Computed values

## VSi$_{3}$C$_{4}$ (Cm)
optB88-vdW results
remark: doubtful: it includes the strain energy of another functional's geometry
E$_{form}$: -0.06 eV per atom

## WMoRh$_{2}$ (I4/mmm)
LAK results
E$_{form}$: -0.11 eV per atom

## CrFe$_{4}$Ni (F$\bar{4}$3m)
PBEsol results
remark: doubtful
E$_{form}$: 0.12 eV per atom

## Ga$_{2}$Se$_{2}$Te (I4$_{1}$md)
mBEEF results
E$_{form}$: -0.55 eV per atom

## Ni$_{5}$Sn (Cmmm)
PBEsol results
E$_{form}$: -0.11 eV per atom

## TiGeO$_{4}$ (C2/m)
WC results
remark: doubtful: it includes the strain energy of another functional's geometry
E$_{form}$: -2.38 eV per atom

## SrAgSi (P6$_{3}$/mmc)
r2SCAN-L results
E$_{form}$: -0.31 eV per atom

## Sc2TiZnC (P4/mmm)
LDA results
remark: doubtful: it includes the strain energy of another functional's geometry
E$_{form}$: -0.45 eV per atom

## Ir4Sb4TeSe3 (R3)
MS2 results
remark: doubtful: it includes the strain energy of another functional's geometry
E$_{form}$: -0.45 eV per atom

## YInN$_{2}$ (I4$_{1}$/amd)
LDA results
E$_{form}$: -1.04 eV per atom

## LaZnGa$_{2}$ (R$\bar{3}$m)
LDA results
remark: doubtful: it includes the strain energy of another functional's geometry
E$_{form}$: -0.48 eV per atom

## La$_{2}$InCd (P4/mmm)
PET-MAD-S 1.6 (machine-learned potential) results
E$_{form}$: -0.50 eV per atom

## AlY$_{4}$Ga$_{3}$ (P4/mmm)
AM05 results
remark: doubtful: it includes the strain energy of another functional's geometry
E$_{form}$: -0.58 eV per atom

## Rb4AuI2Cl (P2/m)
PBEsol+D3 results
E$_{form}$: -1.48 eV per atom

## K$_{3}$Cd$_{2}$Cl$_{7}$ (I4/mmm)
PBEsol results
E$_{form}$: -1.56 eV per atom

## Mg$_{2}$TaN$_{3}$ (C2/c)
rev-vdW-DF2 results
remark: doubtful: it includes the strain energy of another functional's geometry
E$_{form}$: -1.30 eV per atom

## Mg$_{2}$ZnPb$_{3}$Se$_{3}$Te$_{3}$ (P31m)
r2SCAN results
E$_{form}$: -0.76 eV per atom

## CdHgZn$_{2}$S$_{4}$ (P3m1)
TM results
E$_{form}$: -0.53 eV per atom

## Zr$_{3}$Nb$_{3}$SiAs$_{2}$ (P$\bar{6}$2m)
MS-PBEl results
remark: doubtful: it includes the strain energy of another functional's geometry
E$_{form}$: -0.79 eV per atom

## MgPtNiAl (F-43m)
LAK results
E$_{form}$: -0.72 eV per atom

## Y$_{2}$NiZnSi$_{2}$ (Pmm2)
PET-OMat-S (machine-learned potential) results
E$_{form}$: -0.74 eV per atom

## Ba$_{2}$RhTaO$_{6}$ (Fm$\bar{3}$m)
HSE06 results
E$_{form}$: -2.59 eV per atom

## TiNi2In (Fm-3m)
r2SCAN results
E$_{form}$: -0.38 eV per atom
measured: formation enthalpy = -114 kJ/mol, or -0.295 eV per atom (by high-temperature direct reaction calorimetry)

## HfIr$_{5}$Al$_{4}$ (P4/mmm)
r2SCAN results
E$_{form}$: -1.05 eV per atom

## Mg2Rh (C2/c)
HSE06 results
E$_{form}$: -0.45 eV per atom

## MoTi$_{5}$C$_{4}$Si$_{2}$ (P3m1)
PBEsol results
E$_{form}$: -0.83 eV per atom

## Sr$_{2}$AuP (Fm$\bar{3}$m)
r2SCAN+D3(BJ) results
E$_{form}$: -1.05 eV per atom

## In$_{2}$Al$_{2}$NP$_{3}$ (P3m1)
PET-MAD-S 1.6 (machine-learned potential) results
E$_{form}$: -0.40 eV per atom

## CoNi$_{2}$Cu (P4/mmm)
WC results
remark: doubtful: it includes the strain energy of another functional's geometry
E$_{form}$: 0.01 eV per atom

## AuLiCuPSe$_{4}$ (I$\bar{4}$)
r2SCAN+SOC results
E$_{form}$: -0.35 eV per atom

## La$_{2}$Pb$_{2}$S$_{3}$OCl$_{2}$ (Pm)
MACE-MPA-0 (machine-learned potential) results
E$_{form}$: -1.82 eV per atom

## RuIrNi$_{2}$Si$_{8}$ (P4/mmm)
mBEEF results
E$_{form}$: -0.35 eV per atom